Crystal	Space group	Case	observed	Theory	Remark	Result
Sc2Co2N3Cl3	#187	-	-	PBE	not the ground state	calculated bandgap 0.0 eV
Pt4GeSi3	#6	-	-	PBE	-	E_f -0.6 eV atom⁻¹
AlSb	#166	pressure: 8 GPa	AlSb (F-43m) at ambient pressure: volume 28.86 Å³/atom (diffraction)	rSCAN	-	mean atomic volume 20 A^3/atom
YSc6InN8	#65	under biaxial strain of +4.5% in the (001) plane, other dimensions fixed	-	PET-OMAD-S (machine-learned potential)	-	strain energy per atom 64.10 meV atom⁻¹; mean biaxial stress (tension positive) 17.62 GPa
SiGe	#44	-	-	PBE	-	E_f 0.0 eV atom⁻¹
Ti2Sn3S10	#12	+2.25% [010] uniaxial strain	-	rev-vdW-DF2	-	strain energy per atom 3.933 meV atom⁻¹; σ_uniaxial (tensile > 0) 2.517 GPa
Pb5SnSe6	#10	-0.8% (010) biaxial strain	-	PBE	-	strain energy per atom 1.064 meV atom⁻¹; mean biaxial stress (tension positive) -0.723 GPa
MgGeAs2	#33	-	-	HSE06@PBE	-	calculated minimum vertical band gap 1.509 eV